[PBE0@PBE] InAlPAs (P3m1), +1% biaxial strain in the (0001) plane: calculated smallest direct gap = 2.543 eV
[PET-OMat-S (machine-learned potential)] CdHgSTe (P3m1): min. optical phonon freq. at Γ (imag. as negative) = 16.61 cm-1
[PW91] ZrW2 (Fd-3m, cubic), uniaxial [111] strain of +2.4%: calculated energy gap = 0.0 eV; vs experiment: unstrained ZrW2 (Fd-3m): band gap = 0 eV (a metal, no gap)
[RPBE] AlSc2N3 (P-3m1, trigonal): calculated energy gap = 0.5 eV
[vdW-DF2] ordered MoS1.5Te0.5 (P3m1, trigonal), -1.5% isotropic strain within the (0001) plane: hole effective mass (harmonic mean over directions) = 1.286 m0
[r²SCAN] RuSe2 (Pa-3), at 6 GPa: volume = 17 Å3/atom; vs experiment: RuSe2 (Pa-3) at ambient pressure: volume = 17.42 Å³/atom (diffraction)
[SCAN] TlAuBi2 (P4/mmm, tetragonal): volume = 27 Å3/atom
[r2SCAN+D3(BJ)-ATM] ThO2 (Fm-3m), +2% biaxial strain in the (001) plane (remark: without LO-TO splitting): highest Γ-point phonon frequency = 464 cm-1; vs experiment: unstrained ThO2 (Fm-3m): highest zone-centre phonon = 465.7 cm⁻¹ (Raman)